DFT results

| formula | symmetry | system | method | remark | calculated energy gap [eV] | experiment |
|---|---|---|---|---|---|---|
| Na$_{2}$CrO$_{4}$ | Cmcm | - | r2SCAN | - | 3.11 | - |
| Y2O2Se | I4/mmm | - | DD-r²SCANH with spin-orbit coupling | - | 3.63 | - |
| CaO | F-43m | - | HSE06 | - | 4.73 | CaO (rocksalt, Fm-3m): band gap 6.9 eV |
| Ho$_{3}$ScO$_{6}$ | R$\bar{3}$ | - | DD-RSH-CAM | 4f levels left out | 7.48 | - |
| Ag3AsS4 | Pmn21 | - | DD-RSH-CAM with spin-orbit coupling | - | 2.04 | - |
| Ca$_{5}$P$_{8}$ | C2/m | - | DD-r²SCANH | - | 2.04 | - |
| wurtzite-stannite Li$_{2}$CdGeS$_{4}$ | - | - | r²SCANh | - | 3.49 | band gap 3.15 eV |
| SrZn | Pnma | - | r²SCAN+rVV10 | - | 0.00 | - |
| Y$_{2}$ZnS$_{4}$ | Pnma | - | HSE06 | - | 3.38 | - |
| SrIn2O4 | Pnma | start: HSE06 | G0W0 from HSE06 with spin-orbit coupling | - | 4.34 | band gap 3.6 eV (tunnel structure) |
| Cu$_{3}$Si | P6$_{3}$/mmc | - | r2SCAN | - | 0.00 | - |
| LuTa7O19 | P-6c2 | - | r²SCAN+rVV10 | - | 3.82 | - |
| Ba2Si3O8 | P21/c | - | HSE06 | - | 6.30 | - |
| RbLaNb$_{2}$O$_{7}$ | Imma | - | an optimally tuned hybrid with spin-orbit coupling | - | 4.04 | - |
| B20 RuGe | P2$_{1}$3 | - | HSE06 | - | 0.61 | band gap 0.15 eV (B20 cubic, ceramic, electrical resistivity) |
| K$_{3}$Nd(PO$_{4}$)$_{2}$ | P2$_{1}$/m | - | HSE06 | 4f levels left out | 6.76 | - |